Simulation summary

Ba2CrNbO6 [Fm-3m, #225] / DD-r²SCANH (remark: not the ground state) / maximum site-projected spin moment 2.839 μ_B
Rb2AuCl [R-3m, #166], Se_Cl defect, 1 in 7 / PBEsol (remark: doubtful: two programs disagree under PBEsol) / maximum site-projected spin moment 0.464 μ_B
neptunium(IV) oxide [Fm-3m, #225], (111) face, 12.3 Å film / HSE06 / maximum site-projected spin moment 2.656 μ_B
MoVTe4 [P-3m1] / LDA (remark: doubtful: the moment doesn't fit the electron count, so bands are partly filled on this k-mesh) / maximum site-projected spin moment 1.211 μ_B
NdO2 [C2/m], (010) surface, 4.0 Å film / HISS / maximum site-projected spin moment 2.837 μ_B
YFe2O4 [C2/m] / r²SCAN+rVV10 / maximum site-projected spin moment 3.670 μ_B
K3ReH6 [Fm-3m, #225], (110) face, 9.0 Å film / LDA / maximum site-projected spin moment 0.423 μ_B
Fr4IrO4 [C2/m] / MS1 (remark: not the ground state) / maximum site-projected spin moment 1.602 μ_B
calcium titanate-type magnesium aluminum oxide, Se_Al defect, 1 in 12 / PBEsol (remark: doubtful: differences from other cells or methods may come from unequal k-meshes, smearings or other settings) / maximum site-projected spin moment 0.229 μ_B
VSCl [C2/m, #12], 2D sheet, 2 layers / HSE06+D3(BJ) / maximum site-projected spin moment 1.895 μ_B
Ca4IrO6 [R-3c, #167] / r2SCAN / maximum site-projected spin moment 0.508 μ_B [measured: ordered moment 0.42 μB (for Ir, 4 K, neutron powder diffraction)]
CuMnBiSe3 [P21/m], (010) surface, 5.9 Å film / r2SCAN (remark: not the ground state) / maximum site-projected spin moment 4.037 μ_B